Simulation summary

Task: estimate the DD-r²SCANH result for BiIn₃Se₆ in P2₁/m, monoclinic.
Answer: computed largest eigenvalue gap in the neighborhood of the Fermi level 1.859 eV and computed energy separation between the highest filled and lowest empty states 1.859 eV

Task: estimate the HISS result for Hg substituting for Ag in silver chromium thiophosphate in P2/c, monoclinic (site fraction 1/4) (remark: not the ground state).
Answer: computed largest eigenvalue gap in the neighborhood of the Fermi level 1.510 eV, computed energy separation between the highest filled and lowest empty states 0.915 eV, total spin moment ms of the cell 11 Bohr magnetons and maximum local spin moment 3.001 Bohr magnetons
Experiment gives undoped AgCrP2S6 (P2/c) an optical gap of 1.32 eV (300 K, absorption onset from transmission and reflection).

Q: What does hybrid DFT (HSE06) give for a neutral O vacancy (next to 1 Mg and 1 Ta) in Ba3MgTaNbO9 in P3m1 (30-atom cell)?
A: The computed largest eigenvalue gap in the neighborhood of the Fermi level is 3.099 eV and the computed energy separation between the highest filled and lowest empty states is 0.586 eV.

Q: What does rVV10 give for a neutral S vacancy (site 1 of 3) in Zr₂TiS₆ in P-3m1, trigonal (36-atom host supercell) (remark: doubtful: the moment doesn't fit the electron count, so bands are partly filled on this k-mesh)?
A: The computed largest eigenvalue gap in the neighborhood of the Fermi level is 0.515 eV and the computed energy separation between the highest filled and lowest empty states is 0.000 eV.

Task: estimate the DFT (PBEsol) result for Hg substituting for Cd (site 2 of 3) in KLiCd3O4 in Cm (11.1% Hg).
Answer: computed largest eigenvalue gap in the neighborhood of the Fermi level 0.680 eV and computed energy separation between the highest filled and lowest empty states 0.680 eV

Task: estimate the hybrid DFT (HSE06) result for In substituting for Mn in Sr₂MnS₂F₂ in P-4m2, tetragonal (site fraction 1/4) (remark: doubtful: the moment doesn't fit the electron count, so bands are partly filled on this k-mesh).
Answer: computed largest eigenvalue gap in the neighborhood of the Fermi level 1.774 eV, computed energy separation between the highest filled and lowest empty states 0.000 eV, total spin moment ms of the cell 4.5 Bohr magnetons and maximum local spin moment 4.422 Bohr magnetons

Q: What does DD-RSH-CAM give for Sb substituting for Ta in Ta2O5 in Cmmm (1 in 8)?
A: The computed largest eigenvalue gap in the neighborhood of the Fermi level is 4.997 eV and the computed energy separation between the highest filled and lowest empty states is 4.997 eV.
Experimentally, undoped Ta2O5 (Amm2) has a band gap of 4.0 eV (powder, diffuse reflectance).

Task: estimate the DFT (LDA) result for Cd₂Sn₃ZnO₆ in Cm, monoclinic.
Answer: computed largest eigenvalue gap in the neighborhood of the Fermi level 0.430 eV and computed energy separation between the highest filled and lowest empty states 0.000 eV

Task: estimate the SCAN+rVV10 result for a neutral Ti interstitial in HfTi3O8 in Cm (36-atom cell).
Answer: computed largest eigenvalue gap in the neighborhood of the Fermi level 2.540 eV and computed energy separation between the highest filled and lowest empty states 0.279 eV

Task: estimate the OFR2 result for Se substituting for Te (3-fold site) in BiTeO₄ in P1, triclinic (site fraction 1/8).
Answer: computed largest eigenvalue gap in the neighborhood of the Fermi level 2.654 eV and computed energy separation between the highest filled and lowest empty states 2.654 eV

Task: estimate the HISS result for a neutral Tl-on-I antisite in a sheet of AcTlI (24-atom host supercell).
Answer: computed largest eigenvalue gap in the neighborhood of the Fermi level 0.475 eV, computed energy separation between the highest filled and lowest empty states 0.475 eV, total spin moment ms of the cell 2 Bohr magnetons and maximum local spin moment 0.680 Bohr magnetons

Task: estimate the r²SCAN+rVV10 result for a neutral Co vacancy in a sheet of CoTeMoO₆ (36-atom host supercell) (remark: not the ground state).
Answer: computed largest eigenvalue gap in the neighborhood of the Fermi level 0.367 eV and computed energy separation between the highest filled and lowest empty states 0.064 eV

Task: estimate the hybrid DFT (HSE06) result for CoAl2S4 in I41/amd (remark: not the ground state).
Answer: computed largest eigenvalue gap in the neighborhood of the Fermi level 2.303 eV, computed energy separation between the highest filled and lowest empty states 2.303 eV and maximum local spin moment 2.591 Bohr magnetons

Q: What does DFT (r2SCAN) give for S substituting for O (site 1 of 4) in Cu3V2O8 in P21/c (1 in 16) (remark: not the ground state)?
A: The computed largest eigenvalue gap in the neighborhood of the Fermi level is 0.509 eV and the computed energy separation between the highest filled and lowest empty states is 0.509 eV.
In the lab, undoped Cu3V2O8 (phase not stated) shows a band gap of 2.28 eV (hydrothermal sample, PVP-assisted).

Task: estimate the DFT (r2SCAN) result for a neutral Hg-on-Tl antisite in Tl₂Hg₃Se₄ in C2/c, monoclinic (36-atom host supercell).
Answer: computed largest eigenvalue gap in the neighborhood of the Fermi level 0.912 eV and computed energy separation between the highest filled and lowest empty states 0.000 eV
In the lab, undoped Tl2Hg3Se4 (C2/c) shows an optical gap of 1.57 eV (at an unstated temperature).

Q: What does DD-r²SCANH give for a neutral Ni-on-vanadium antisite in NiV₂F₁₂ in P-1, triclinic (45-atom host supercell) (remark: doubtful)?
A: The computed largest eigenvalue gap in the neighborhood of the Fermi level is 1.855 eV.